First-principles data

* Co2FeAl (space group Fm-3m): r2SCAN transport spin polarisation P_t (negative for minority spin) 99 %, minimum plasma energy ħω_p over all directions 5.74 eV, intraband plasma frequency maximised over crystal directions 5.74 eV, product of bulk resistivity and electron mean free path 13.0 10⁻¹⁶ Ω m², resistivity–mean free path product along the most favorable axis 13.0 10⁻¹⁶ Ω m², ρλ along the worst axis 13.0 10⁻¹⁶ Ω m²
* tetragonal Cr9Pt18C (space group #139), no spin: r2SCAN atomic volume 13.7 Å^3/atom
* ErFeRu (space group Imma), (211) surface: r2SCAN+rVV10 work function 3.62 eV
* ScPd2In4 (space group P4/mmm), (001) surface: r2SCAN work function 4.16 eV
* Co2MnGe (space group Fm-3m): r2SCAN theoretical density 8.87 g cm⁻³, energy above the convex hull of competing phases -44 meV per atom, energy of cohesion 4.40 eV per atom, density of states at the Fermi energy 0.31 per eV per atom
* hexagonal RbScO2 (space group #194): HSE06 atomic volume 14.6 Å^3/atom; vs experiment: volume 14.63 Å³/atom (diffraction)
* (10-14)-oriented rhombohedral UTiC2 surface (space group #166): r2SCAN specific surface energy 1.50 J/m²
* orthorhombic CaGa2Te4 (space group #66): r2SCAN modulus of rigidity (G) 16 GPa, Young's modulus 40 GPa
* HfF4 (space group C2/c): r2SCAN theoretical density 7.02 g cm⁻³, energy above the convex hull of competing phases 6 meV per atom, energy of cohesion 6.05 eV per atom; vs experiment: density 7.13 g/cm³ (monoclinic), cohesive energy 5.97 eV per atom (heats of formation)
* beta-indium sulfide: r2SCAN calculated band gap 1.40 eV; vs experiment: band gap 2.0 eV (beta, tetragonal, single crystal, optical absorption)
* (0 0 1)-oriented orthorhombic Sc3Mg2Os surface (space group #65): r2SCAN specific surface energy 0.94 J/m²
* SrTi(PO4)2 (space group C2/c): r2SCAN+rVV10 bulk elastic modulus 78 GPa